Calculated properties

DFT (PBEsol) gives Br2 Cl2 Cs1 Cu2 Tl1 in C2 a volume of 32 Å³ per atom. hybrid DFT (HSE06) predicts that Au1 Si2 Y2 Zn1 in P-6m2 has an energy of formation of -0.8 eV per atom. hybrid DFT (HSE06) gives Hg1 S1 Se1 Zn1 in P3m1 a theoretical smallest direct gap of 0.785 eV. rVV10 gives Nb1 Te4 W1 in P2/m an energy of formation of -0.1 eV per atom. DFT (PBEsol) predicts that Cd4 Hg1 Se1 Te4 in I-4 has a volume of 33 Å³ per atom. BEEF-vdW gives AlB2-type TaB2 in P6/mmm (+2.4% biaxial strain in the (10-10) plane) a density of states within about 0.2 eV of the Fermi level of 0.377 states/eV per atom, a mean Fermi velocity of 7.991 10⁵ m/s, an energy relative to the unstrained cell of 20.01 meV/atom and a mean in-plane stress, positive in tension of 13.98 GPa. PET-OMAD-S (machine-learned potential) gives Al2 As3 Ga4 P3 in P3m1 an energy of formation of -0.4 eV per atom. WC predicts that Mg1 O2 Zn1 in P3m1 (remark: doubtful: it includes the strain energy of another functional's geometry) has an energy of formation of -2.1 eV per atom. SevenNet-l3i5 (machine-learned potential) gives Al4 Ga1 In1 N3 P3 in Cm (+1.5% uniaxial strain along [100]) a volume of 16 Å³ per atom. AK13 gives Al1 Cd2 Na1 S4 in I-42m (on the lattice of AgCd2AlS4) a mean electronic relative permittivity of 3.916, a long-wavelength refractive index (mean over directions) of 1.979 and a birefringence (extraordinary less ordinary index) of 0.014. hybrid DFT (HSE06) gives Pb1 S4 Te1 Zn4 in R3m a volume of 24 Å³ per atom. DFT (r2SCAN) predicts that In1 P1 S1 Zn1 in R3m has a mean electron mass of 0.15 electron masses. hybrid DFT (HSE06) predicts that chalcopyrite ZnSiSb2 (-0.5% biaxial strain in the (100) plane) has a lattice constant c of 11.88 Å, a density of 5.099 g/cm³, a mean distance to the nearest neighbour of 2.598 Å, a shortest distance from Zn to its first shell of neighbours of 2.640 Å, a longest distance from Zn to its first shell of neighbours of 2.641 Å and a strain normal to the (100) plane of 0.444 %. MACE-MPA-0 (machine-learned potential) gives Al1 Cd1 Ga1 Se2 Te2 in C2 a volume of 30 Å³ per atom. DFT-LDA gives Cd2 S2 Te3 Zn3 in R3m (at 0.5 GPa) a theoretical band gap of 0.0 eV. PET-OMat-S (machine-learned potential) predicts that Ge1 Ir1 Ti1 in P-6m2 (+1.5% uniaxial strain along [0001], other dimensions held) has an energy relative to the unstrained cell of 3.084 meV/atom and a uniaxial stress, positive in tension of 4.136 GPa. DFT (r2SCAN) predicts that Ag1 Au3 Cu2 in P4/mmm has a lattice constant a of 2.846 Å, a lattice constant c of 11.46 Å, a density of 14.78 g/cm³ and a mean distance to the nearest neighbour of 2.717 Å. hybrid DFT (HSE06) predicts that Ag2 Al1 Sb1 Se4 in I-4 has an elastic constant C44 of -51.58 GPa. MACE-MPA-0 (machine-learned potential) gives Pt4 Ta3 in I4/mmm a bulk modulus of 236 GPa. hybrid DFT (HSE06) predicts that Cl6 Cs2 In1 Li1 in P-3m1 (+1.5% uniaxial strain along [1-100]) has a theoretical band gap of 5.1 eV. DFT-LDA gives HfZr2S3Se3 in P3m1 a mean electron mass of 0.56 electron masses. M06-SX gives C1 Hf4 N3 in Cmmm a density of states within about 0.2 eV of the Fermi level of 0.198 states/eV per atom. PET-MAD-S 1.6 (machine-learned potential) predicts that MgZr2Ti in P4/mmm has an elastic constant C44 of 44.21 GPa, a Poisson's ratio (Hill average) of 0.335, a longitudinal speed of sound in a polycrystal of 4.552 km/s, a transverse speed of sound in a polycrystal of 2.266 km/s and an elastic Debye temperature of 271.5 K. DFT (PBEsol) predicts that Al3 As2 N1 in I-4m2 (+3% biaxial strain in the (001) plane) has an energy relative to the unstrained cell of 13.16 meV/atom and a mean in-plane stress, positive in tension of 3.954 GPa. hybrid DFT (HSE06) gives Sc3 Zr1 in I4/mmm a theoretical band gap of 0.0 eV. rVV10 gives B2 C8 Hg1 N8 in P-3m1 (-3% biaxial strain in the (0001) plane) an energy relative to the unstrained cell of 3.552 meV/atom and a mean in-plane stress, positive in tension of -1.117 GPa. PET-OMat-S (machine-learned potential) gives Mo1 Ta4 Ti1 in C2/m (-1.5% uniaxial strain along [100]) a volume of 18 Å³ per atom. PET-OMAD-S (machine-learned potential) gives Sc2ZrN in Immm a lowest optical phonon at the zone centre (negative if imaginary) of 171.4 cm⁻¹. HLE17 gives Al1 N3 Sc2 in Pmmm a theoretical smallest direct gap of 0.870 eV. LDA (VWN) predicts that Lu2 S2 Te1 in Immm has a theoretical smallest direct gap of 1.989 eV. DFT-LDA predicts that cubic Cu3N has a volume of 13 Å³ per atom. Experiment gives it a volume of 13.87 Å³/atom (diffraction). OFR2 gives Ga1 In1 Ti1 Zr1 in P4mm a density of states within about 0.2 eV of the Fermi level of 0.690 states/eV per atom and a mean Fermi velocity of 3.618 10⁵ m/s.